Calculated properties

[r²SCAN+rVV10] TaNbO5 [Cc], neutral O vacancy (site 5 of 5), 28-atom cell: computed largest spacing between adjacent energy levels near the Fermi level = 2.537 eV, computed electronic gap between occupied and empty levels = 0.413 eV
[DFT-LDA] Rh2PdSe4 [I4_1/amd, tetragonal]: density of states within about 0.4 eV of the Fermi energy = 0.535 states/eV per atom
[r2SCAN meta-GGA] karrooite (magnesium dititanate), Ge atom occupying a Mg lattice site, 1 in 6: cell length a = 3.730 Å, cell parameter along the b axis = 9.784 Å, c-axis length = 10.08 Å, average distance from the impurity site to the 6 nearest atoms = 2.181 Å, lattice volume change on a per-atom basis = 1.333 %
[optB88-vdW] PdNb2Te6 [C2/m], sheet, 1 layer: cleavage energy Ecl = 0.39 J/m^2
[MVS] Sc8InS4 [I4/m], (101) surface, 10.3 Å film: density of states within about 0.2 eV of the Fermi energy = 0.764 states/eV per atom
[DFT (PBEsol)] Sc4PSe2S [P2/m, monoclinic], neutral Se vacancy (site 2 of 2), 32-atom cell: density of states within about 0.4 eV of the Fermi energy = 0.459 states/eV per atom
[r2SCAN meta-GGA] Ni6ZrSi4 [P-6m2, hexagonal], Al atom occupying a Si lattice site (6-fold site), 1 in 12: cell length a = 6.532 Å, c-axis length = 3.601 Å, average distance from the impurity site to the 6 nearest atoms = 2.384 Å, lattice volume change on a per-atom basis = 0.611 %
[DFT (PBEsol)] ZrPdAs [P63/mmc], Hf substituting for Zr (site 1 of 2), 1 in 16: energy of substitution = 0.47 eV
[MN15] tellurium(IV) oxide (TeO2) [C2/c, monoclinic]: computed largest spacing between adjacent energy levels near the Fermi level = 5.524 eV, computed electronic gap between occupied and empty levels = 5.524 eV [experimental value: TeO2 (P41212): optical gap 3.5 eV]
[DFT (PBEsol)] Zn2Au3Sr [P6/mmm, hexagonal], Sn atom occupying a Zn lattice site, 1 in 12: energy of substitution = 0.26 eV
[HISS] (001) InPtSr surface [P2_13, cubic], 10.5 Å film: computed energy gap = 0.00 eV
[r2SCAN meta-GGA] Pd7B3 [P6_3mc, hexagonal], P atom occupying a B lattice site, 1 in 12: cell length a = 7.704 Å, c-axis length = 4.901 Å, average distance from the impurity site to the 6 nearest atoms = 2.319 Å, lattice volume change on a per-atom basis = 1.690 %
[r2SCAN meta-GGA] platinum (Pt), slab cut parallel to the (111) plane, about 9 Å thick, with Pd for the outermost Pt: density of states within about 0.2 eV of the Fermi energy = 1.891 states/eV per atom
[rev-vdW-DF2] magnesium methanide (Mg2C) [P-3m1, trigonal] (remark: doubtful: it includes the strain energy of another functional's geometry): E_form = 0.49 eV atom⁻¹
[AM05] full-Heusler Fe2MnSi, Be atom occupying a Fe lattice site, 25% Be (remark: doubtful: the average over energy may be far from the value at the Fermi level itself, and can even change the other way): near-EF spin polarization = 71.10 %
[HSE06 hybrid DFT] TiZnAg2Se4 [C2, monoclinic]: mean atomic volume = 25.3 Å³/atom
[DFT-LDA] PtFeTi2Sb2 [I-42d, tetragonal] (remark: doubtful): average electron effective mass = 0.64 m0
[AM05] Pd4Sr3Sb4 [Pmmm, orthorhombic], neutral Sr interstitial, 33-atom cell: density of states within about 0.4 eV of the Fermi energy = 0.323 states/eV per atom
[r²SCAN-L] HfZr3Al2C2 [P3m1], neutral Al vacancy (next to 6 Al and 6 Zr), 32-atom cell, from the pure elements: defect formation energy = 2.52 eV
[vdW-DF-cx] (010) OsCs2O2F4 surface [C2/m, monoclinic], 6.3 Å film: EA = 2.95 eV
[r²SCAN+D3(BJ)-ATM] ordered In0.5Al0.5P0.25As0.75 [Amm2, orthorhombic], Sn atom occupying an As lattice site (site 1 of 2), 1 in 12: cell spin magnetic moment = 0.909 μB, largest on-site spin moment = 0.137 μB
[HSE06 hybrid DFT] WBa2O5 [Pnma, orthorhombic]: computed largest spacing between adjacent energy levels near the Fermi level = 4.353 eV, computed electronic gap between occupied and empty levels = 4.353 eV [experimental value: band gap 3.9 eV (powder, UV-vis diffuse reflectance)]
[PBEsol+DMFT] 1T-silicon ditelluride, Mn atom occupying a Si lattice site, 1 in 9: maximum long-time d-shell magnetic moment in the paramagnetic phase = 3.084 μB, maximum instantaneous local moment of a d shell = 3.329 μB
[HSE06+D3(BJ)] ordered W0.25Mo0.75SSe [P-6m2, hexagonal], neutral Se-on-Mo antisite (next to 6 S), 36-atom cell (remark: doubtful): cell spin magnetic moment = 0.500 μB, largest on-site spin moment = 0.200 μB